Simulation summary

crystal; symmetry; method; calculated direct band gap [eV]; observed
BaSc2ZrSe6; R-3; DFT-HSE06; 2.48; -
Al2ZnSe4; Pm; DFT-HSE06; 2.06; Al2ZnSe4 (I-4): band gap = 3.52 eV (13 K, optical energy gap)